Calculated properties

Calculations on BaZnC$_2$O$_6$ [No. 166] with r²SCAN yield a density ρ of 4.380 g/cm3, a ⟨d$_{NN}$⟩ of 1.528 angstrom, a unit cell dimension a of 5.027 angstrom, a unit cell dimension c of 16.77 angstrom and a ⟨d$_{NN}$⟩ (Zn site, 6-fold coordination) of 2.073 angstrom. Calculations on Pb4SnS4Te [I4mm] (+0.5% uniaxial strain along [100]) with PET-OMAD-S (machine-learned potential) yield an atomic volume of 28 Å³ per atom. Calculations on Ta$_2$O$_5$ [No. 139] with DFT-LDA yield a theoretical band gap of 1.3 eV. Experiment gives Ta2O5 (Amm2) a band gap of 4.0 eV (powder, diffuse reflectance). Calculations on BaAg$_2$As$_2$ [No. 139] (+0.8% axial strain in the [001] direction) with GGA-PBEsol yield an atomic volume of 23 Å³ per atom. Experimentally, unstrained BaAg2As2 (I4/mmm) has a volume of 23.02 Å³/atom (295 K, diffraction). With v2-sregTM, we obtain for Al$_2$Hf$_2$O$_7$ [No. 12] a hole effective mass m$_h$* harmonically averaged over directions of 1.668 m₀. Calculations on In$_3$Ga$_4$AlAs$_8$ [No. 6] (-1% isotropic strain within the (010) plane) with DFT-LDA yield a strain energy of 2.017 meV atom⁻¹ and a mean in-plane stress σ$_∥$ (positive = tensile) of -1.319 GPa. Calculations on alpha-V$_2$O$_5$ ([001]–[010] shear strain: +3%) with HSE (remark: doubtful: it relaxed to a cell whose proportions differ from the given one's by over 8%) yield a theoretical minimum direct band gap of 4.011 eV, a strain energy of 0.815 meV atom⁻¹ and a shear stress of 0.636 GPa. In experiments on unstrained V2O5 (Pmmn), the smallest direct gap is 2.3 eV (powder, diffuse reflectance). With DFT-LDA, we obtain for HfTa$_3$C$_3$Si [No. 160] (remark: doubtful: it includes the strain energy of another functional's geometry) an E$_{form}$ of -0.7 eV/atom. With HSE, we obtain for MgGa$_2$O$_4$ [No. 62] ([100]–[010] shear strain: +3.38%) a theoretical minimum direct band gap of 4.922 eV. Calculations on SnMn$_2$F$_6$ [No. 162] with r²SCAN yield an E$_{form}$ of -2.7 eV/atom. With GGA-PBEsol, we obtain for Co$_3$CuInBi [No. 156] an E$_{form}$ of 0.3 eV/atom. Calculations on BaPdO3 [P63mc] (on the lattice of CaPdO3) with AM05 (remark: doubtful) yield a hole effective mass m$_h$* harmonically averaged over directions of 3.024 m₀. With r²SCAN+D3(BJ), we obtain for Sr$_3$Pd$_7$Cu$_2$ [No. 166] (P = 2.5 GPa) a density of electronic states g(E) within roughly 0.4 eV on either side of the Fermi level of 0.366 states/eV per atom. Calculations on ZrNi$_2$Al$_5$ [No. 139] with r²SCAN yield an atomic volume of 14 Å³ per atom. Calculations on La$_2$AlSi [No. 38] with optB88-vdW yield an E$_{form}$ of -0.6 eV/atom. Calculations on Cd$_3$STe$_2$ [No. 44] with r²SCAN0 yield a theoretical band gap of 2.4 eV. Calculations on a 2D slab of WMo$_2$S$_6$ (both in-plane lattice constants changed by +4.5%) with GFN1-xTB (tight binding) yield a theoretical band gap of 0.7 eV. With r²SCAN, we obtain for CSi$_5$ [No. 21] (+4.5% isotropic strain within the (010) plane) a longest Si–neighbour distance in the first coordination sphere of 2.379 angstrom and a strain perpendicular to the (010) plane of -3.481 %. With r²SCAN, we obtain for a sheet of InCl3 (remark: doubtful: two programs disagree under PBEsol) a hole effective mass m$_h$* harmonically averaged over directions of 2.068 m₀. Calculations on Ir2Rh4Al3Ga3 [Pmmm] (+2.4% uniaxial strain along [100]) with GGA-PBEsol (remark: doubtful: the average over energy may be far from the value at the Fermi level itself, and can even change the other way) yield a density of electronic states g(E) within roughly 0.4 eV on either side of the Fermi level of 0.336 states/eV per atom. Calculations on Cd$_2$HgSe$_2$Te [No. 156] with r²SCAN (remark: doubtful: the gap is so narrow that the bands may be crossed or inverted) yield a theoretical minimum direct band gap of 0.022 eV. Calculations on TaPt$_7$ [No. 139] with HSE yield a theoretical band gap of 0.0 eV. With HSEsol, we obtain for Ti$_8$W [No. 139] a density of electronic states g(E) within roughly 0.2 eV on either side of the Fermi level of 1.323 states/eV per atom. Calculations on SrPdP [P63/mmc] with GGA-PBEsol yield a unit cell dimension a of 4.095 angstrom, a unit cell dimension c of 8.868 angstrom, a density ρ of 5.804 g/cm3 and a ⟨d$_{NN}$⟩ of 2.656 angstrom. Calculations on Ti$_5$Ni$_3$ [No. 123] with DFT-LDA yield a density of electronic states g(E) within roughly 0.2 eV on either side of the Fermi level of 1.121 states/eV per atom. With r²SCAN, we obtain for NbCo8 [I4/mmm] a density ρ of 9.067 g/cm3, a ⟨d$_{NN}$⟩ of 2.431 angstrom, a unit cell dimension a of 7.588 angstrom, a unit cell dimension c of 3.590 angstrom and a ⟨d$_{NN}$⟩ (Nb site, 12-fold coordination) of 2.593 angstrom. With r²SCAN, we obtain for Ga3PAs2 [I-4m2] a VRH shear modulus G of 51.13 GPa, a polycrystalline Young's modulus (Hill) of 125.2 GPa, an elastic tensor component C$_{11}$ of 151.4 GPa, an elastic tensor component C$_{12}$ of 23.73 GPa and an elastic tensor component C$_{13}$ of 51.89 GPa. Calculations on La$_4$PTe$_2$S [No. 10] with GGA-PBEsol yield a lowest ω$_{opt}$(Γ) (< 0 if imaginary) of 67.33 cm⁻¹. With r²SCAN+D3(BJ), we obtain for CH$_3$GeNO [No. 62] an atomic volume of 13 Å³ per atom. Calculations on SrMgSn$_2$Se$_4$ [No. 10] with M06-2X yield a theoretical band gap of 2.8 eV. Calculations on half-Heusler YNiSb with DFT-LDA yield an average electron effective mass of 0.73 m₀. With GGA-PBEsol, we obtain for Mn$_2$Fe$_3$Co$_3$ [No. 166] (remark: doubtful) a density of electronic states g(E) within roughly 0.2 eV on either side of the Fermi level of 1.530 states/eV per atom, a spin polarisation in the vicinity of the Fermi level of -4.34 % and a largest single-site spin moment (m$_{max}$) of 1.701 μB.